Computed values

Measurements on TaPd3 (I4/mmm) find a formation enthalpy of -144.4 kJ/mol, or -0.3742 eV/atom (direct synthesis calorimetry at 1473 K). Within MS1, orthorhombic TaPd<sub>3</sub> (Pmmn) is found to have a formation enthalpy of -0.53 eV atom⁻¹. Within SevenNet-l3i5 (machine-learned potential), rhombohedral Cs<sub>2</sub>SrSe<sub>2</sub>O<sub>8</sub> (R-3m) is found to have a formation enthalpy of -1.53 eV atom⁻¹. FeAg3C6N6 (P-31m) was studied in MACE-MPA-0 (machine-learned potential), where its formation enthalpy equals 0.31 eV atom⁻¹. tetragonal Sc<sub>2</sub>CrNi<sub>9</sub> (P4/mmm) was studied in PET-OMat-S (machine-learned potential), where its formation enthalpy equals -0.27 eV atom⁻¹. Within DFT (LDA), rhombohedral In<sub>6</sub>GaP<sub>7</sub> (R3) is found to have a formation enthalpy of -0.24 eV atom⁻¹. hexagonal PdNi<sub>5</sub> (P-62m) was studied in DFT (r2SCAN) (remark: doubtful: it includes the strain energy of another functional's geometry), where its formation enthalpy equals 0.08 eV atom⁻¹. Within rSCAN, hexagonal Nb<sub>2</sub>SiC (P6<sub>3</sub>/mmc) (remark: doubtful: it includes the strain energy of another functional's geometry) is found to have a formation enthalpy of -0.67 eV atom⁻¹. Within DFT-PBEsol, Sc2GeSe4 (P1) (P1 order with 61% unlike pairs) is found to have a formation enthalpy of -1.26 eV atom⁻¹.